Simulation summary

Task: estimate the LDA result for rhombohedral SnSb₂Se₂Te₂ [R3m].
Answer: energy of formation -0.21 eV per atom

Experimentally, NiAl (Pm-3m) has a volume of 11.96 Å³/atom (diffraction).
Task: estimate the PBE result for B2 nickel monoaluminide.
Answer: volume 12.1 Å³ per atom

Q: What does LDA give for monoclinic YInSc₂Al₂N₆ [C2] (-1.6% uniaxial strain along [010])?
A: The calculated band gap is 1.39 eV.

Task: estimate the HSE06@PBE result for monoclinic ordered Sn₀.₂₅Ge₀.₇₅Se [Pm] (+3.38% shear strain between [010] and [001]).
Answer: calculated smallest direct gap 1.316 eV

Q: What does rigid-ion Morse (force field) give for rhombohedral ScAlO₃ (scandium orthoaluminate) [R3c] (-3.6% uniaxial strain along [0001], other dimensions held)?
A: The energy relative to the unstrained cell is 12.98 meV/atom and the uniaxial stress, positive in tension is -11.78 GPa.

Task: estimate the PW91 result for Ga3Li [Pm-3m] (on the lattice of Ga3Ge).
Answer: calculated band gap 0.00 eV

Q: What does rVV10 give for monoclinic ordered W₀.₂₅Mo₀.₇₅O₃ [Pm] (-1.2% biaxial strain in the (001) plane)?
A: The calculated smallest direct gap is 2.152 eV.

Task: estimate the PBEsol result for trigonal CsRbSnF₆ [P3m1].
Answer: density 4.600 g/cm³, mean distance to the nearest neighbour 2.218 Å, lattice constant a 6.182 Å, lattice constant c 4.920 Å and mean distance from the Sn site to its 6 nearest neighbours 1.988 Å

Task: estimate the LDA result for orthorhombic InGaAlSb₃ [Imm2].
Answer: energy relative to the Cm (form 1) structure 1.53 meV/atom

Experimentally, VN (Fm-3m) has a volume of 8.82 Å³/atom (293 K, diffraction).
Q: What does MS2 give for cubic vanadium mononitride?
A: The volume is 8.6 Å³ per atom.

Q: What does r²SCAN+D3(BJ) give for tetragonal HgBr (mercury(I) bromide) [I4/mmm] (+1.12% shear strain between [110] and [001])?
A: The mean electron mass is 0.35 electron masses.

Task: estimate the PBEsol result for tetragonal Sr₂NbTiO₆ [P4/mmm] (-1.5% biaxial strain in the (110) plane).
Answer: lattice constant a 3.957 Å, lattice constant c 7.797 Å, density 5.606 g/cm³, mean distance to the nearest neighbour 2.107 Å, shortest distance from O to its first shell of neighbours 1.932 Å and longest distance from O to its first shell of neighbours 1.978 Å

Q: What does PBE give for Ni4GeSi3 [Pm] (remark: doubtful: it includes the strain energy of another functional's geometry)?
A: The energy of formation is -0.41 eV per atom.

Task: estimate the r²SCAN+D3(BJ) result for monoclinic ordered SnS₁.₂₅Se₀.₇₅ [Pm] (Pm order with 46% unlike pairs).
Answer: energy relative to the Pm order with 50% unlike pairs 0.663 meV/atom

Q: What does MS2 give for monoclinic NaAgIn₂S₄ [C2/m] (at 3 GPa)?
A: The calculated band gap is 1.51 eV.

Task: estimate the PBE result for tetragonal ordered Sr₀.₅Ca₀.₅RuO₃ [I4̄2m] (+3% biaxial strain in the (100) plane).
Answer: lattice constant c 8.243 Å, density 5.679 g/cm³, mean distance to the nearest neighbour 2.119 Å, shortest distance from Ru to its first shell of neighbours 2.001 Å, longest distance from Ru to its first shell of neighbours 2.061 Å and strain normal to the (100) plane -2.845 %

In the lab, BN (hexagonal (h-BN), P63/mmc) shows a smallest direct gap of 6.4 eV (film, 300 K, photocurrent spectroscopy).
Q: What does LDA give for w-boron nitride [P6₃mc]?
A: The calculated smallest direct gap is 8.295 eV.

Task: estimate the PET-OMat-S (machine-learned potential) result for alpha-NiS [P63/mmc] (+1.5% uniaxial strain along [1-100], other dimensions held).
Answer: energy relative to the unstrained cell 1.502 meV/atom and uniaxial stress, positive in tension 2.439 GPa

In the lab, BaCO3 (witherite, Pnma) shows a formation enthalpy of -1216.3 kJ/mol (298 K).
Q: What does SCAN give for hexagonal BaCO₃ (barium carbonate) [P6₃/mmc] (remark: doubtful: it includes the strain energy of another functional's geometry)?
A: The energy of formation is -2.39 eV per atom.

Task: estimate the PET-OMat-S (machine-learned potential) result for orthorhombic TbNi₄Si [Cmmm] (+1% biaxial strain in the (001) plane).
Answer: energy relative to the unstrained cell 2.160 meV/atom and mean in-plane stress, positive in tension 2.474 GPa

Task: estimate the HSE06@PBE result for orthorhombic Cd₂HgF₆ [Immm].
Answer: calculated band gap 4.08 eV

Task: estimate the PBEsol result for tetragonal AgAl₄ [I4/mmm] (on the lattice of CuAl4).
Answer: mean distance to the nearest neighbour 2.733 Å and mean distance from the Ag site to its 12 nearest neighbours 2.759 Å

Q: What does LDA give for trigonal FeCo₂Ni [P3m1] (on the lattice of IrCo2Ni)?
A: The calculated band gap is 0.00 eV.

Q: What does rigid-ion Morse (force field) give for orthorhombic MgZn₆O₇ [Imm2] (+1% biaxial strain in the (001) plane)?
A: The energy relative to the unstrained cell is 0.533 meV/atom and the mean in-plane stress, positive in tension is 0.704 GPa.